Simulation summary

Q: What does rSCAN give for omega-Ta (P6/mmm)?
A: The density of states within about 0.2 eV of the Fermi level is 0.970 states/eV per atom and the mean Fermi velocity is 4.906 10⁵ m/s.

Q: What does DFT (LDA) give for orthorhombic AlSc2N3 (#71)?
A: The computed band gap is 0.3 eV.

Q: What does DFT-PBE give for monoclinic ZnTeO4 (#13) (remark: doubtful)?
A: The hole mass (harmonic mean over directions) is 1.784 m_e.

Q: What does PET-OMat-S (machine-learned potential) give for monoclinic Ti4Si3Ge (#10) (-1% biaxial strain in the (001) plane)?
A: The energy relative to the unstrained cell is 1.525 meV/atom and the mean in-plane stress, positive in tension is -1.661 GPa.

Q: What does PET-OMat-S+D3(BJ) (machine-learned potential) give for tetragonal LiCaSb (#129) (+1% biaxial strain in the (001) plane)?
A: The lowest optical phonon at the zone centre (negative if imaginary) is 82.22 cm⁻¹.

Task: estimate the SevenNet-0 (machine-learned potential) result for hexagonal Ta3SnS6 (#193) (-1% biaxial strain in the (11-20) plane).
Answer: volume 21 Å³/atom

Q: What does DFT (LDA) give for hexagonal WMoTe4 (#187) (at 3 GPa)?
A: The computed band gap is 0.5 eV.

Q: What does DFT-PBE give for Bi2FeAlO6 (P4/mmm)?
A: The density of states within about 0.2 eV of the Fermi level is 0.324 states/eV per atom and the spin polarisation near the Fermi level is -57.70 %.

Task: estimate the PET-OMat-S (machine-learned potential) result for Fe4GeSi3 (R3).
Answer: elastic constant C44 118.3 GPa

Task: estimate the DFT (LDA) result for a sheet of Zr2Se3S (-3% biaxial strain in its plane).
Answer: energy relative to the unstrained cell 20.55 meV/atom and mean in-plane stress, positive in tension -2.700 N/m

Task: estimate the MACE-MPA-0 (machine-learned potential) result for tetragonal Hf2Zr3N5 (#139).
Answer: bulk modulus 262 GPa

Q: What does DFT (LDA) give for alpha-LiAlO2 (#166) (+1% biaxial strain in the (11-20) plane)?
A: The volume is 8 Å³/atom.
Experimentally, unstrained LiAlO2 (P41212) has a volume of 10.52 Å³/atom (diffraction).

Q: What does SCAN give for tetragonal NbSi2C3 (#119)?
A: The density of states within about 0.2 eV of the Fermi level is 0.440 states/eV per atom.

Q: What does vdW-DF give for orthorhombic GeF2 (#62) (+3% uniaxial strain along [010], other dimensions held)?
A: The mean electron mass is 1.08 m_e.

Task: estimate the DFT (LDA) result for trigonal CoCuIn (#156) (+1% biaxial strain in the (0001) plane).
Answer: strain normal to the (0001) plane -0.642 %

Q: What does DFT (LDA) give for rhombohedral MgZnSe2 (#160) (-0.75% biaxial strain in the (0001) plane)?
A: The volume is 23 Å³/atom.

Q: What does DFT-PBE give for monoclinic CdCuO2 (#11)?
A: The energy of formation is -0.7 eV/atom.

Task: estimate the DFT-PBE result for orthorhombic LiC (#71) (+2% biaxial strain in the (001) plane).
Answer: lowest optical phonon at the zone centre (negative if imaginary) 277.0 cm⁻¹

Q: What does DFT-PBE give for GaAs?
A: The volume is 24 Å³/atom.
In experiments on it, the volume is 22.59 Å³/atom (diffraction).

Task: estimate the DFT-r2SCAN result for rock-salt HfN (Fm-3m).
Answer: density of states within about 0.2 eV of the Fermi level 0.294 states/eV per atom, mean Fermi velocity 11.20 10⁵ m/s, shear modulus (Hill average) 170.9 GPa, Young's modulus (Hill average) 429.0 GPa, elastic constant C11 630.3 GPa and elastic constant C12 122.8 GPa
In experiments on it, the shear modulus is 141 GPa (isotropic average), the Young's modulus is 498 GPa (rock salt, orientation average from single-crystal elastic constants), the C11 is 679 GPa (rock salt) and the C12 is 119 GPa (rock salt).

Q: What does DFT (LDA) give for alpha-GeSe (Pnma) (+0.75% uniaxial strain along [001]) (remark: doubtful: it relaxed to a cell whose proportions differ from the given one's by over 8%)?
A: The computed smallest direct gap is 0.743 eV.
Measurements on unstrained GeSe (orthorhombic layered, Pnma) find a smallest direct gap of 1.21 eV (300 K, photoreflectance).

Task: estimate the GFN1-xTB (tight binding) result for monoclinic SnSi3CGe3 (#8) (-1.2% uniaxial strain along [001]).
Answer: volume 20 Å³/atom

Task: estimate the rev-vdW-DF2 result for monoclinic SnGe3Se4 (#6).
Answer: volume 25 Å³/atom

Task: estimate the DFT-PBE result for monoclinic HfTi3O8 (#12) (-1.6% uniaxial strain along [001]).
Answer: hole mass (harmonic mean over directions) 3.041 m_e, energy relative to the unstrained cell 1.329 meV/atom and uniaxial stress, positive in tension -2.298 GPa

Q: What does DFT-r2SCAN give for tetragonal Hf2Pd (#139) (remark: without LO-TO splitting)?
A: The top optical phonon is 175 cm-1.

Task: estimate the DFT-PBEsol result for omega-phase Ti (remark: doubtful: the average over energy may be far from the value at the Fermi level itself, and can even change the other way).
Answer: density of states within about 0.2 eV of the Fermi level 0.958 states/eV per atom

Q: What does vdW-DF2 give for rhombohedral ZrTaC2 (#166)?
A: The volume is 13 Å³/atom.

Task: estimate the PET-MAD-S 1.6 (machine-learned potential) result for L12 LaSn3 (Pm-3m) (+2.25% uniaxial strain along [001], other dimensions held) (remark: without LO-TO splitting).
Answer: top optical phonon 122 cm-1

Q: What does WC give for orthorhombic WFe (#65) (-1.2% biaxial strain in the (001) plane)?
A: The net moment is 0.0 μB/atom.

Task: estimate the DFT (LDA) result for cubic PbRuO3 (#221) (remark: doubtful).
Answer: volume 12 Å³/atom

Task: estimate the DFT-PBEsol result for alumotantite (AlTaO4) (-1.6% biaxial strain in the (010) plane).
Answer: lattice constant a 4.400 Å, lattice constant b 11.44 Å, lattice constant c 4.687 Å, density 7.652 g/cm³, mean distance to the nearest neighbour 1.874 Å and shortest distance from Al to its first shell of neighbours 1.854 Å
As measured, AlTaO4 (Pbcn) has a = 4.473, b = 11.308, c = 4.775 Å (diffraction, on the paper's own axes). As measured, unstrained AlTaO4 (alumotantite, Pbcn) has a density of 7.47 g/cm³.

Task: estimate the PET-OMat-S (machine-learned potential) result for hcp Ir (at 5 GPa) (remark: without LO-TO splitting).
Answer: top optical phonon 207 cm-1